HfTiSnPtSe8 [P2/m] | PET-MAD-S 1.6 (machine-learned potential) (remark: doubtful: it includes the strain energy of another functional's geometry) | ΔHf -0.86 eV per atom
PbO2 [I4/m] | SOGGA | V/N 17.6 Å³/atom; vs observed: PbO2 (P42/mnm): volume = 13.87 Å³/atom (diffraction)
SnTaSbO6 [C2] | AM05 | hole effective mass (harmonic mean over directions) 1.248 m_e
YHfTiIr2 [F222, #22] | PBEsol | V/N 20.0 Å³/atom
InAl2BAs4 [Amm2, #38], on the lattice of InAl2BP4 | LAK | theoretical smallest valence-to-conduction band gap at the same k-point 0.535 eV
Nb4Se3S [P-6m2, #187], at 10 GPa | r²SCAN (remark: without LO-TO splitting) | maximum zone-center phonon frequency (no LO-TO splitting) 396 cm^-1
Zr2CuAs4 [P-4m2, #115], -0.75% biaxial strain in the (001) plane | r²SCAN | electronic density of states near the Fermi level (within about 0.2 eV) 0.207 states/eV per atom | total energy per atom referenced to zero strain 1.316 meV per atom | avg. in-plane stress (+ = tension) -1.371 GPa
β-NaFeO2-type zinc germanium nitride, +1.5% biaxial strain in the (001) plane | PBEsol | theoretical band-gap energy 1.73 eV; vs observed: unstrained ZnGeN2 (Pna21): band gap = 3.2 eV (powder, diffuse reflectance at room temperature)
Cu2SiS3 [Imm2, #44] | MS1 | theoretical smallest valence-to-conduction band gap at the same k-point 0.526 eV; vs observed: Cu2SiS3 (Cc): band gap = 2.56 eV (powder)
CsZnI3 [Cmc2_1, #36] | PBEsol | minimum optical phonon frequency ω_min at the Γ point (imaginary modes negative) 15.64 cm^-1 | average electronic part of the relative permittivity 3.864 | polarization-averaged long-wavelength refractive index 1.966
PdPtNi2GeSi [P4mm, #99], -2.4% uniaxial strain along [110] | MACE-MPA-0 (machine-learned potential) (remark: without LO-TO splitting) | maximum zone-center phonon frequency (no LO-TO splitting) 394 cm^-1
K2PdH2 [I4/mmm, #139] | PBEsol | θD from the mean sound velocity 229.9 K